Task: estimate the optB88-vdW result for C2H6Br5SeTa (space group Cmc21) (+1.6% biaxial strain in the (100) plane).
Answer: calculated smallest valence-to-conduction band gap at the same k-point 2.057 eV

Task: estimate the HSE06+D3 result for C8H6N2O2S4 (space group P-1) (at 4 GPa).
Answer: calculated smallest valence-to-conduction band gap at the same k-point 1.541 eV

Task: estimate the PBE0-1/3+SOC result for lead cadmium sulfide (Pb2CdS3) (space group I4/mmm, No. 139).
Answer: calculated smallest valence-to-conduction band gap at the same k-point 1.887 eV

Q: What does HSE06+D3 give for C4H6Cl10Ge4 (space group P-1, No. 2) (under uniaxial strain of +1% in the [010] direction)?
A: The calculated smallest valence-to-conduction band gap at the same k-point is 5.397 eV, the E_strain is 0.000 meV atom⁻¹ and the uniaxial stress (tension positive) is 0.026 GPa.

Q: What does HSE06+D3 give for C2 O6 P2 Te2 (space group C2/c, No. 15) (at a pressure of 6 GPa)?
A: The calculated smallest valence-to-conduction band gap at the same k-point is 2.637 eV and the hole eff. mass (directional harmonic avg.) is 0.435 mₑ.

Q: What does HSE06 give for lithium hafnium sulfide (Li4HfS4) (space group I-42m, No. 121)?
A: The calculated smallest valence-to-conduction band gap at the same k-point is 4.629 eV and the hole eff. mass (directional harmonic avg.) is 1.570 mₑ.

Q: What does DSH give for cadmium aluminum oxide (CdAl2O4) (space group Imma, No. 74) (biaxially strained by +4.5% in the (001) plane)?
A: The calculated smallest valence-to-conduction band gap at the same k-point is 4.855 eV.

Q: What does HSE06 give for Br3 I1 Mg1 Rb2 (space group Immm, No. 71)?
A: The calculated smallest valence-to-conduction band gap at the same k-point is 4.669 eV.

Task: estimate the r2SCAN result for Cd2 Ge1 N4 Si1 (space group I-42m, No. 121).
Answer: calculated smallest valence-to-conduction band gap at the same k-point 1.023 eV

Task: estimate the r²SCANh result for lithium silver fluoride (Li2AgF3) (space group P-3m1, No. 164).
Answer: calculated smallest valence-to-conduction band gap at the same k-point 3.822 eV and median ħω of optical transitions 11.91 eV

Q: What does CAM-B3LYP give for stannite Cu2ZnGeSe4 (space group I-42m, No. 121) (biaxially strained by -1% in the (100) plane)?
A: The calculated smallest valence-to-conduction band gap at the same k-point is 3.395 eV, the E_strain is 1.227 meV atom⁻¹ and the mean in-plane stress σ_∥ (positive = tensile) is -0.884 GPa.
In the lab, unstrained Cu2ZnGeSe4 (I-4) shows a band gap of 1.38 eV (powder, diffuse reflectance).

Q: What does HSE06 give for Mg1 S3 Te2 Zn4 (space group R3m, No. 160)?
A: The calculated smallest valence-to-conduction band gap at the same k-point is 1.302 eV.